crystal & symmetry & method & remark & volume [Å³/atom] & lab value \\
\hline
CrC6O6 & Pnma & LAK & - & 14.3 & volume 14.88 Å³/atom (11 K, diffraction) \\
TlHgCl3 & Pnma & PBE+D3 & D3 may have made this false & 28.2 & - \\